Compound; Symmetry; System; lab value; Theory; Average volume per atom [Å^3/atom]
ordered In₀.₂Ga₀.₈N; Imm2; -; -; PET-OMAD-S (machine-learned potential); 12
LaSrMg4; F-43m; -; -; MACE-MPA-0 (machine-learned potential); 30
HfCuSi₂; P4/nmm; +1.2% biaxial strain in the (001) plane; -; PBEsol; 15
D022 VAl3; I4/mmm; +1.6% uniaxial strain along [100]; -; LDA; 14
Ga₄In₂PSb₅; P3m1; -; -; r2SCAN; 29
ordered Sn₀.₄Si₀.₃Ge₀.₃; Cm; -; -; r2SCAN; 26
alpha-titanium; -; -; volume 17.64 Å³/atom (diffraction); r2SCAN; 17
HfTa₃C₂N₂; P3m1; -; -; MACE-MPA-0 (machine-learned potential); 11
chalcopyrite ZnGeP2; I-42d; -1.5% biaxial strain in the (001) plane; unstrained ZnGeP2 (I-42d): volume 20.05 Å³/atom (diffraction); PET-OMat-S+D3(BJ) (machine-learned potential); 19
Mg₃BN₃ (magnesium boron nitride); P4/mmm; +3% biaxial strain in the (001) plane; unstrained Mg3BN3 (P63/mmc): volume 12.46 Å³/atom (diffraction); PET-OMat-S (machine-learned potential); 11
B₄N₂PAs; P3m1; at 3 GPa; -; TM; 9
Ga₃Al₂As₄Sb; R3m; -; -; HSE03; 24
Sr₃Sc₂Ag₂O₅Se₂; I4/mmm; -; -; SevenNet-l3i5 (machine-learned potential); 17
Li₃TaO₄ (lithium orthotantalate); C2/m; -; Li3TaO4 (C2/c): volume 9.39 Å³/atom (diffraction); WC; 9
PdZn₅; P6̄2m; -; -; HSE06; 14
Mg₂ZnO₃; Immm; -; -; PET-MAD-S 1.6 (machine-learned potential); 9
In₃GaAl₂As₆; P3m1; -; -; r2SCAN+D4; 25
ordered Sn₀.₅Ge₀.₂₅Si₀.₂₅; P3m1; -0.75% biaxial strain in the (11-20) plane; -; PET-OMAD-S (machine-learned potential); 27
CsRb₂Ir₃Te₆; Cm; -; -; PBEsol; 29
Ge₇C; Cm; -; -; LDA; 19
β-tungsten; -; -; volume 16.42 Å³/atom (diffraction); BEEF-vdW; 16
CoAuSn₄; P4/mmm; -; -; LAK; 24
HfNiPb; F-43m; -; -; OFR2; 19
GaInAl₂O₆; P3̄m1; -; -; r2SCAN+rVV10; 10